Computed values

Q: What does r2SCAN give for the (001) surface of monoclinic TiGeSi [C2/c, monoclinic] (10.8 Å film)?
A: The density of states within about 0.2 eV of the Fermi level is 0.578 states/eV per atom.

Task: estimate the B3LYP result for the (010) surface of monoclinic copper germanium sulfide (11.3 Å film).
Answer: calculated smallest direct gap 1.611 eV
As measured, bulk Cu2GeS3 (Cc) has a band gap of 1.59 eV (exciton photoluminescence).

Task: estimate the optB88-vdW result for the (010) surface of tetragonal SnPb₄S₃Te₂ [I4mm, tetragonal] (9.3 Å film).
Answer: electron affinity 3.71 eV

Task: estimate the PBEsol result for the (11-20) surface of hexagonal Li₂Ba₂CS [P-6m2, hexagonal] (6.2 Å film).
Answer: electron affinity 2.19 eV

Task: estimate the PBE result for the (010) surface of monoclinic HfO2 [P21/c] (10.4 Å film).
Answer: calculated band gap 1.71 eV
Experimentally, bulk HfO2 (monoclinic, P21/c) has a band gap of 5.7 eV.

Q: What does PET-OMat-S (machine-learned potential) give for the (11-20) surface of NiCuAl [P3m1] (6.7 Å film)?
A: The surface energy is 1.57 J/m².

Q: What does WC give for tetragonal lanthanum platinum nickel silicide (LaPtNiSi₂) [I4mm, tetragonal]?
A: The density of states within about 0.2 eV of the Fermi level is 0.435 states/eV per atom.

Q: What does PBEsol give for Cd2HfTiO6 [R3]?
A: The static dielectric constant is 39.2.

Q: What does HSE06 give for a two-dimensional crystal of orthorhombic chromium sulfide bromide [Pmmn, orthorhombic] (2 layers)?
A: The largest spin moment on one atom is 3.099 μB.

Q: What does PBEsol give for the (110) surface of tetragonal intermetallic RuRhAl₂ [P4/mmm, tetragonal] (6.3 Å film)?
A: The surface energy is 2.46 J/m².

Task: estimate the PBE+rVV10L result for the (0001) surface of alpha-quartz germanium dioxide [P3₂21, trigonal] (19.0 Å film).
Answer: calculated band gap 3.37 eV
Experiment gives bulk GeO2 (hexagonal, quartz type, P3121) a band gap of 6.6 eV.

Q: What does r2SCAN+D3(BJ) give for a two-dimensional crystal of monoclinic In₄TeSe₂S [Cm, monoclinic] (1 layer)?
A: The calculated band gap is 1.76 eV.